Simulation summary

hexagonal RbLa2TlSe4 in No. 187 / rSCAN / enthalpy of formation: -1.86 eV/atom
BiNSe2F6 in Cmmm / rev-vdW-DF2 / enthalpy of formation: -1.18 eV/atom
orthorhombic FeCoNi2 in No. 25 / MACE-MPA-0 (machine-learned potential) / enthalpy of formation: -0.06 eV/atom
hexagonal ZrCr6Ge6 in No. 191 / DFT (PBEsol) / enthalpy of formation: -0.26 eV/atom
orthorhombic Mn2HfMoO8 in No. 65 / DFT (PBEsol) / enthalpy of formation: -2.26 eV/atom
monoclinic Ba2Pd2Ag in No. 15 / HSE06 hybrid DFT / enthalpy of formation: -0.57 eV/atom
NbCoPb in P-62m / DFT (PBEsol) / enthalpy of formation: 0.27 eV/atom
trigonal BaSrIrZn6 in No. 156 / PET-OMat-S (machine-learned potential) (remark: doubtful: it relaxed to a cell whose proportions differ from the given one's by over 8%) / enthalpy of formation: -0.20 eV/atom
rhombohedral Sc3GaO6 in No. 146 / SCAN (remark: doubtful: it includes the strain energy of another functional's geometry) / enthalpy of formation: -3.42 eV/atom
InGaAlSb3 in P1, P1 order / SevenNet-0 (machine-learned potential) / enthalpy of formation: -0.02 eV/atom
rhombohedral AuTaCl6 in No. 148 / SevenNet-0 (machine-learned potential) / enthalpy of formation: -1.03 eV/atom
IrGe4 in P3121 / DFT (PBEsol) / enthalpy of formation: -0.22 eV/atom
rhombohedral Au2Cu3 in No. 166 / SOGGA11 (remark: doubtful: it includes the strain energy of another functional's geometry) / enthalpy of formation: 0.00 eV/atom
tetragonal Ba2OSe in No. 129 / SevenNet-0 (machine-learned potential) / enthalpy of formation: -2.27 eV/atom
h-zirconium ruthenium phosphide in No. 189 / PET-OMat-S (machine-learned potential) / enthalpy of formation: -1.12 eV/atom
Co6CdCu2Si3 in Cmmm / DFT (PBEsol) / enthalpy of formation: -0.27 eV/atom
trigonal RuAgCo in No. 156 / TM (remark: doubtful: it includes the strain energy of another functional's geometry) / enthalpy of formation: 0.32 eV/atom
tetragonal La2Pd2In in No. 127 / MACE-MPA-0 (machine-learned potential) / enthalpy of formation: -0.85 eV/atom
L10-ordered PtFe / r2SCAN meta-GGA (remark: not the ground state) / enthalpy of formation: -0.31 eV/atom [observed: formation enthalpy -45.9 kJ/mol, or -0.238 eV per atom (give or take 0.02)]
trigonal Nb3TiGe2Sn2 in No. 156 / r2SCAN+SOC / enthalpy of formation: -0.22 eV/atom
tetragonal HfV2In in No. 123 / r2SCAN meta-GGA (remark: not the ground state; doubtful) / enthalpy of formation: 0.12 eV/atom
hexagonal Al3Y3AgCuHg in No. 174 / r2SCAN meta-GGA / enthalpy of formation: -0.53 eV/atom
rhombohedral Ba4Zn2Al in No. 166 / mBEEF (remark: doubtful: it includes the strain energy of another functional's geometry) / enthalpy of formation: -0.10 eV/atom
orthorhombic Cu2InSn in No. 26 / DFT (PBEsol) / enthalpy of formation: 0.01 eV/atom
Hf2Pt3Cu3 in Pmmm / DFT (PBEsol) / enthalpy of formation: -0.55 eV/atom
Hf2Zr2CN3 in R-3m / r2SCAN meta-GGA / enthalpy of formation: -1.80 eV/atom
MgCdHg2Se4 in P3m1, P3m1 order with 30% unlike pairs / DFT (PBEsol) / enthalpy of formation: -0.53 eV/atom
KAg3ZnC6N6 in P312 / DFT (PBEsol) (remark: doubtful: it relaxed to a cell whose proportions differ from the given one's by over 8%) / enthalpy of formation: 0.26 eV/atom
tetragonal BaTa4S6 in No. 123 / HSE06 hybrid DFT (remark: doubtful: it includes the strain energy of another functional's geometry) / enthalpy of formation: -1.13 eV/atom
rhombohedral SrLa2PbO6 in No. 148 / SevenNet-l3i5 (machine-learned potential) / enthalpy of formation: -2.53 eV/atom
monoclinic Au2GeSe3 in No. 9 / DFT-LDA (remark: doubtful: it includes the strain energy of another functional's geometry) / enthalpy of formation: -0.02 eV/atom
orthorhombic Sn2Si4C5Ge in No. 25 / PET-OMat-S (machine-learned potential) / enthalpy of formation: 0.35 eV/atom